Calculated properties

compound, symmetry, case, method, remark, result, observed
MoP2, "C2/m, monoclinic", "(001) biaxial strain, ε = -1.5%", HSE06, -, calculated band gap 0.00 eV, "unstrained MoP2 (orthorhombic Cmc21): band gap 0 eV (metallic, no gap)"
LaPt2Si2Zn, "P-3m1, trigonal", -, PBEsol, without LO-TO splitting, maximum zone-center phonon frequency (no LO-TO splitting) 314 1/cm, -
ordered Hf0.5Ti0.5PdW, "Imm2, orthorhombic", +2.25% [010] uniaxial strain, HSE12s, -, calculated band gap 0.00 eV, -
Na6S2Se, "I4/mmm, tetragonal", -, PET-OMat-S (machine-learned potential), -, elastic modulus C44 14.04 GPa; νH 0.248; longitudinal wave velocity of the polycrystalline aggregate 4.545 km s⁻¹; transverse sound velocity vt of the polycrystalline aggregate 2.632 km s⁻¹; Debye temperature from elastic constants 298.8 K, -
CoNNi2Pd, "P4/mmm, tetragonal", -, PBEsol, not the ground state, formation enthalpy -0.03 eV/atom, -
IORb3, "Pm-3m, cubic", -, PBEsol, -, elastic modulus C44 9.75 GPa; νH 0.235; longitudinal wave velocity of the polycrystalline aggregate 2.944 km s⁻¹; transverse sound velocity vt of the polycrystalline aggregate 1.732 km s⁻¹; Debye temperature from elastic constants 176.6 K, -
Ga2AlNP2, I-4m2, -1.2% biaxial strain in the (001) plane, PET-OMAD-S (machine-learned potential), -, volume 16.7 Å³ per atom, -
LaRhSn3, I4mm, -, PBEsol, -, (ρλ)_ab 25.09 10⁻¹⁶ Ω m²; c-axis resistivity–mean free path product 21.41 10⁻¹⁶ Ω m²; νH 0.348; longitudinal wave velocity of the polycrystalline aggregate 3.907 km s⁻¹; transverse sound velocity vt of the polycrystalline aggregate 1.886 km s⁻¹; Debye temperature from elastic constants 217.5 K, -